Simulation summary

crystal & symmetry & theory & modulus of elasticity in shear [GPa] & Young's modulus (Y) [GPa] & Poisson's ratio (μ) & mass per unit volume [g/cm³] & bulk modulus [GPa] & universal anisotropy index (5G_V/GR + KV/KR − 6) & lab value \\
\hline
C16H12N2O2 & P-1 & r²SCAN+rVV10 & 7.5 & 19.6 & 0.30 & 1.55 & 15.5 & 3.6 & - \\
In6Ge2IrO8 & Fm-3m, No. 225 & r2SCAN meta-GGA & 43.9 & 118 & 0.34 & 7.39 & 123 & 0.00 & - \\
Ba2BiInO6 & Fm-3m, No. 225 & r2SCAN meta-GGA & 80.1 & 200 & 0.25 & 7.61 & 131 & 0.02 & - \\
La6FeSn2 & Fm-3m, No. 225 & r2SCAN meta-GGA & 21.8 & 55.4 & 0.27 & 6.73 & 40.4 & 1.7 & - \\
V2Ir3Pt & Cmmm, No. 65 & r2SCAN meta-GGA & 168 & 426 & 0.27 & 17.3 & 305 & 0.34 & - \\
BaMg2PtAu & I4mm & r2SCAN meta-GGA & 22.3 & 59.5 & 0.33 & 8.03 & 58.5 & 0.08 & - \\
BaMgCu2 & P63/mmc & r2SCAN meta-GGA & 13.9 & 37.3 & 0.34 & 4.81 & 37.7 & 0.76 & - \\
RbCuFe(PO4)2 & P2_1/c, No. 14 & r²SCAN+U & 45.6 & 116 & 0.27 & 3.95 & 77.7 & 0.58 & - \\
Mg2Co3O8 & P6_3mc, No. 186 & r²SCAN+U & 71.5 & 187 & 0.31 & 4.60 & 160 & 0.45 & - \\
NiPt3O8 & R-3m, No. 166 & r²SCAN+rVV10 & 50.8 & 128 & 0.26 & 9.43 & 55.2 & 9.1 & - \\
Zr2RhGe & Pmc2_1, No. 26 & r2SCAN meta-GGA & 57.3 & 152 & 0.33 & 7.92 & 145 & 0.90 & - \\
LaY2Pt2AgIn3 & Amm2, No. 38 & r2SCAN meta-GGA & 39.2 & 103 & 0.31 & 9.34 & 92.0 & 0.61 & - \\
CoMnCrO4 & P4_122, No. 91 & r²SCAN+U & 70.5 & 187 & 0.33 & 5.16 & 183 & 0.70 & - \\
Ta4BTe5 & C2/m, No. 12 & r2SCAN meta-GGA & 43.5 & 103 & 0.19 & 9.86 & 50.9 & 0.50 & - \\
Ir6ZnAl5 & Cmmm, No. 65 & r2SCAN meta-GGA & 139 & 351 & 0.27 & 14 & 250 & 0.01 & - \\
Ni5SiBi & P4/mmm, No. 123 & r2SCAN meta-GGA & 56.9 & 154 & 0.35 & 9.74 & 170 & 0.06 & - \\
niobium dioxide & C2/m, No. 12 & r2SCAN meta-GGA & 59.5 & 161 & 0.35 & 5.11 & 179 & 0.71 & NbO2 (I41/a): density 5.9 g/cm³ (X-ray); NbO2 (distorted rutile (alpha), I41/a): bulk modulus 236 GPa (single crystal, ultrasonic measurements); NbO2 (tetragonal, I41/a): shear modulus 97.7 GPa (298 K, Hill average from single-crystal constants, ultrasonic pulse), Poisson's ratio 0.318 (298 K, Hill average from single-crystal constants, ultrasonic pulse) \\
YPd9In2 & P4/mmm & r2SCAN meta-GGA & 44.2 & 121 & 0.37 & 10.8 & 151 & 1.9 & - \\
Mg3Ag2In & P4/mmm, No. 123 & r2SCAN meta-GGA & 20.0 & 53.9 & 0.35 & 5.72 & 58.6 & 4.2 & - \\
Ba5PbP2 & I4/mcm, No. 140 & r²SCAN+rVV10 & 17.2 & 42.7 & 0.24 & 5.19 & 26.8 & 0.32 & - \\
Hf3ZrN3 & I-43m, No. 217 & r2SCAN meta-GGA & 114 & 292 & 0.28 & 11.9 & 222 & 0.09 & - \\
Ni12ZnSb3 & P4/mmm, No. 123 & r2SCAN meta-GGA & 78.5 & 207 & 0.32 & 9.68 & 188 & 0.39 & - \\
MoSi & P4/nmm, No. 129 & r2SCAN meta-GGA & 158 & 387 & 0.22 & 7.40 & 233 & 0.48 & - \\
ScMg & P4/nmm, No. 129 & r2SCAN meta-GGA & 32.2 & 79.1 & 0.23 & 2.42 & 48.2 & 2.2 & - \\